| compound | space group | case | method | remark | result | experiment |
|---|---|---|---|---|---|---|
| ordered Mo₀.₇₅W₀.₂₅N₂ | P-6m2, No. 187 | - | DFT (PBEsol) | doubtful | average electron effective mass 0.61 mₑ | - |
| defect chalcopyrite cadmium indium telluride | - | - | DFT (PBEsol) | - | lowest zone-centre optic mode frequency (negative when imaginary) 45.20 cm^-1; lattice thermal conductivity at room temperature, averaged over x, y and z 1.974 W/(m K); κ_lat ⊥ c at room temperature 1.868 W/(m K); phonon thermal conductivity along the c-axis at room temperature 2.187 W/(m K); average κ_L at room temperature (isotopically pure) 1.994 W/(m K) | thermal conductivity = 1.2 W/(m K) (300 K) |
| Ti₂Co₃Al intermetallic | P4/mmm, No. 123 | - | PET-OMat-S (machine-learned potential) | - | ΔE_f -0.49 eV per atom | - |
| AuGeSiP₃ | Cm, No. 8 | - | DFT (r2SCAN) | - | ΔE_f -0.11 eV per atom | - |
| sodium thallium zinc sulfide NaTlZnS₂ | C2/m, No. 12 | on the lattice of NaTlCdS2 | DFT (r2SCAN) | without LO-TO splitting | maximum zone-center phonon frequency (no LO-TO splitting) 274 cm^-1 | - |
| Ba₃Sc₂Cu₂O₅Se₂ | I4/mmm, No. 139 | - | SevenNet-0 (machine-learned potential) | doubtful: the cell is unstable against strain in DFT | c44 32.73 GPa; Poisson's ratio (Voigt–Reuss–Hill average) 0.298; polycrystalline P-wave velocity 4.528 km/s; polycrystalline transverse sound velocity 2.429 km/s; Debye temperature Θ_D from the average sound velocity 308.5 K | - |
| ordered Ge₀.₃Si₀.₇ | R3m, No. 160 | +1.5% biaxial strain in the (0001) plane | DFT (PBEsol) | - | lowest zone-centre optic mode frequency (negative when imaginary) 60.74 cm^-1 | - |
| Sr4GeS5 | I4 | at 4 GPa | HSE12s | - | atomic volume 24.6 Å³ per atom | - |
| In₃AlNSb₃ | Amm2, No. 38 | - | DFT (PBEsol) | - | atomic volume 27.6 Å³ per atom | - |
| Na₃Ba₂CaP₂As | Amm2, No. 38 | - | DFT (r2SCAN) | - | density 3.557 g/cm^3; mean NN distance 3.042 Å; lattice constant a 4.590 Å; unit-cell edge length b 13.40 Å; lattice constant c 7.904 Å; average distance from the As site to its 9 nearest neighbors 3.084 Å | - |
| CaGa₂Sb₂O₇ | R32, No. 155 | - | DFT (LDA) | doubtful | harmonic mean of the directional hole effective masses 1.354 mₑ | - |
| rubidium copper gold carbide Rb₂CuAuC₄ | Pmmm, No. 47 | - | DFT (PBEsol) | - | average ε_∞ 3.982; static refractive index n(0) averaged over directions 1.996 | - |
| molybdenum tantalum niobium carbide MoTaNbC₃ | P4mm, No. 99 | - | DFT (PBEsol) | - | atomic volume 10.7 Å³ per atom | - |
| molybdenum chloride MoCl₆ | R-3, No. 148 | at 8 GPa | rVV10 | - | atomic volume 20.0 Å³ per atom | - |
| ordered Mg₀.₆Zn₀.₄S₀.₆Se₀.₄ | R3m, No. 160 | -1.5% uniaxial strain along [1-100] | DFT (PBEsol) | - | strain energy 0.973 meV/atom; σ (uniaxial, tension positive) -0.912 GPa | - |
| strontium chromium oxide Sr₃Cr₂O₆ | I4/mmm, No. 139 | - | DFT (r2SCAN) | - | ΔE_f -2.76 eV per atom | - |
| yttrium indium gallium nitride Y₂In₂GaN₅ | R-3m, No. 166 | -2.25% biaxial strain in the (10-10) plane, other dimensions held | evGW0@r2SCAN | - | calculated bandgap 2.35 eV | - |
| cadmium mercury zinc telluride Cd₂Hg₂Zn₃Te₇ | R3m, No. 160 | - | hybrid DFT (HSE06) | - | lowest zone-centre optic mode frequency (negative when imaginary) 16.44 cm^-1 | - |
| calcium indium lithium sulfide CaInLiS₃ | C2/m, No. 12 | - | DFT (PBEsol) | - | ΔE_f -1.31 eV per atom | - |
| monoclinic wolframite scandium orthoniobate | - | +1% uniaxial strain along [001] | DFT (PBEsol) | without LO-TO splitting | maximum zone-center phonon frequency (no LO-TO splitting) 805 cm^-1 | - |
| ordered Hg₀.₅Zn₀.₅Se₀.₇₅Te₀.₂₅ | C2, No. 5 | - | MACE-MPA-0 (machine-learned potential) | - | lowest zone-centre optic mode frequency (negative when imaginary) 27.30 cm^-1 | - |
| K2LuGaO4 | P2/m | on the lattice of K2LuInO4 | DFT (r2SCAN) | - | mean NN distance 2.309 Å; average distance from the Ga site to its 6 nearest neighbors 2.150 Å | - |
| calcium magnesium niobium boride CaMgNb₂B₈ | Immm, No. 71 | - | r2SCAN+SOC | - | density of states N(E) averaged over approximately E_F ± 0.4 eV 0.203 states/eV per atom | - |
| GaGeIO₆ | P312, No. 149 | - | sX-LDA | - | calculated lowest direct bandgap 2.223 eV | - |